Computed values

According to PBE, a (11-20)-oriented surface of ordered ZnS0.5Se0.5 (space group R3m) (film 7.8 angstroms in thickness) has an ionization potential of 5.84 eV.

According to PBE+D3(BJ), P incorporated on the Si sublattice (P_Si) in 3C-carborundum (1/16 substitution) (remark: doubtful: it includes the strain energy of another functional's geometry) has an energy of substitution of 1.74 eV.

According to LDA, N incorporated on the O sublattice (N_O) in Zn2HfO4 (space group I41/amd) (1/16 substitution) (remark: doubtful: it includes the strain energy of another functional's geometry) has an energy of substitution of 4.85 eV.

According to PBE, AlTaO4 (space group Cmc21) has a calculated VBM–CBM gap of 3.39 eV.

At the SevenNet-l3i5 (machine-learned potential) level, CeZr3O8 (space group Pm-3m) shows a bulk elastic modulus of 213 GPa.

Measurements on AgGaSe2 (I-42d) find a band gap of 1.8 eV (chalcopyrite, 298 K, direct). At the r2SCAN level, chalcopyrite silver gallium diselenide shows a calculated VBM–CBM gap of 0.81 eV.

According to PBEsol, VTaC2 (space group R-3m) has a density of states N(E) averaged over approximately EF ± 0.4 eV of 0.417 states/eV per atom.

At the PET-OMAD-S+D3(BJ) (machine-learned potential) level, a (11-20)-oriented surface of ordered AlP0.5As0.5 (space group R3m) (film 6.0 angstroms in thickness) shows a surface energy σ of 1.19 J/m².

According to PBE, the neutral Mg vacancy (V_Mg) in ordered Mg0.5Zn0.5Se (space group P63mc) (simulation box of 32 atoms) has a mean outward relaxation of the nearest neighbours around the defect of -0.049 Å and a maximum host-atom displacement Δr_max of 0.069 Å.

At the PET-MAD-S 1.6 (machine-learned potential) level, P incorporated on the Se sublattice (P_Se) in cubic palladium diselenide (1/16 substitution) (remark: doubtful: it includes the strain energy of another functional's geometry) shows an energy of substitution of -0.08 eV.

At the MACE-MPA-0 (machine-learned potential) level, ordered Al1.5Ga0.5O3 (space group Cm) shows a cell volume per atom of 9.9 Å³ per atom.

According to PBE, neutral Cu on the Br site (Cu_Br) (4-fold site) in CsCu2Br3 (space group Cmcm) (simulation box of 24 atoms) has a mean outward relaxation of the nearest neighbours around the defect of -0.424 Å and a maximum host-atom displacement Δr_max of 0.520 Å.

At the PBE level, the neutral O vacancy (V_O) in Ba2BiSbO4Cl2 (space group Amm2) (simulation box of 30 atoms) shows a calculated largest eigenvalue gap in the neighborhood of the Fermi level of 1.742 eV and a calculated HOMO-LUMO gap of 1.742 eV.

According to LDA, Sb incorporated on the Se sublattice (Sb_Se) (next to 3 Ti) in TiMoS2Se2 (space group P3m1) (1/8 substitution) (remark: doubtful: it includes the strain energy of another functional's geometry) has an energy of substitution of 1.28 eV.

According to SevenNet-0 (machine-learned potential), BaSrZr2O6 (space group I-42m) has a ΔHf of -3.26 eV/atom.

According to PBE, a (100)-oriented surface of CoNi2Si6 (space group I4/mmm) (film 3.8 angstroms in thickness) has a nearest-neighbor distance averaged over all atoms of 2.276 Å, a film thickness measured between the outermost atomic centers of 2.832 Å and a shortest interatomic contact of 2.211 Å.

At the PBEsol level, InScZnO4 (space group R3m) shows a hole effective mass (harmonic mean over directions) of 1.902 m_e, a VRH shear modulus G of 53.63 GPa, a modulus of elasticity (Hill average) of 144.3 GPa, an elastic stiffness constant C11 of 249.2 GPa and an elastic stiffness constant C12 of 155.3 GPa.

According to PBE, Ti incorporated on the Nb sublattice (Ti_Nb) (site 2 of 3) in TaNb3C3 (space group R3m) (+1.5% biaxial strain in the (0001) plane (indexed on the ordered cell), 1 in 12) has an a of 3.187 Å, a lattice constant c of 30.36 Å, an average of the 3 shortest interatomic distances from the doping site of 2.149 Å and a volume change per atom of -0.298 %.

As measured, CdCl2 (R-3m) has a = 3.854, c = 17.46 Å (hexagonal) and a density of 4.05 g/cm³ (given as relative density). At the PBE+D3(BJ) level, cadmium(II) chloride (space group R-3m) shows an a of 3.858 Å, a lattice constant c of 17.46 Å, a volumetric mass density of 4.057 g/cm^3, a nearest-neighbor distance averaged over all atoms of 2.655 Å and a mean layer spacing of 5.822 Å.

At the MACE-MPA-0 (machine-learned potential) level, Zr4H7O (space group P-43m) shows a VRH shear modulus G of 48.14 GPa, a modulus of elasticity (Hill average) of 130.6 GPa, a highest phonon frequency at q = 0 for the cell used in the calculation of 1267 1/cm, a formation energy referenced to the Fm-3m phases of ZrH2 and ZrO2 of 38.84 meV per atom, a Poisson's ratio from the Hill-averaged bulk and shear moduli of 0.357 and a longitudinal acoustic velocity (polycrystalline average) of 6.216 km s⁻¹.

According to HSE06, a neutral S vacancy (site 5 of 5) in a sheet of W3S5Se (27-atom cell) (remark: doubtful) has an ionization potential of 5.74 eV.

At the rev-vdW-DF2 level, an isolated sheet of 2H-tungsten telluride (number of layers: 1) shows a nearest-neighbor distance averaged over all atoms of 2.734 Å, a thickness d from the bottommost to the topmost atom of 3.642 Å and an a of 3.533 Å.

According to SevenNet-l3i5+D3(BJ) (machine-learned potential), Cl incorporated on the O sublattice (Cl_O) (site 4 of 4) in Ba2SrHf3O9 (space group Cmmm) (1/18 substitution) has an energy of substitution of 3.75 eV.

At the RPBE level, a sheet of HfZrTiSe6 (space group R3) (1 layer) shows an ionization potential of 5.20 eV.

According to r2SCAN, Hg at the Sc position (6-fold site) in ScGaO3 (space group Cm) (1 of 6 replaced) has a calculated largest eigenvalue gap in the neighborhood of the Fermi level of 2.713 eV and a calculated HOMO-LUMO gap of 0.286 eV.

According to SevenNet-l3i5 (machine-learned potential), Sn incorporated on the Sb sublattice (Sn_Sb) (site 3 of 4) in Ge2Sb4SeTe7 (space group P1) (1/8 substitution) (remark: doubtful: it includes the strain energy of another functional's geometry) has an energy of substitution of -0.24 eV.

At the HSE06 level, Si6C5Ge (space group P31m) shows a calculated largest eigenvalue gap in the neighborhood of the Fermi level of 2.314 eV and a calculated HOMO-LUMO gap of 2.314 eV.

According to r2SCAN, the (010) surface of TiGe2 (space group Immm) (7.0 Å film) (remark: doubtful: it includes the strain energy of another functional's geometry) has a surface energy σ of 1.46 J/m².

Measurements on Mg3P2 (Pn-3m) find a volume of 20.75 Å³/atom (diffraction). According to PBEsol, Mg3P2 (space group P-3m1) has a cell volume per atom of 19.2 Å³ per atom.

According to PBE, a (001)-oriented surface of MnP-type zirconium monotelluride (film 3.5 angstroms in thickness) has a WF of 4.04 eV.

At the PBEsol level, Si incorporated on the Al sublattice (Si_Al) in ordered Ga1.5Al0.5O3 (space group R3) (1/4 substitution) shows an a of 4.966 Å, a lattice constant c of 13.37 Å, an average of the 6 shortest interatomic distances from the doping site of 1.829 Å and a volume change per atom of 0.956 %.

At the PBEsol level, Pd incorporated on the Ag sublattice (Pd_Ag) (site 1 of 4) in Ag2BiO3 (space group Pc) (1/8 substitution) shows an energy of substitution of -0.76 eV.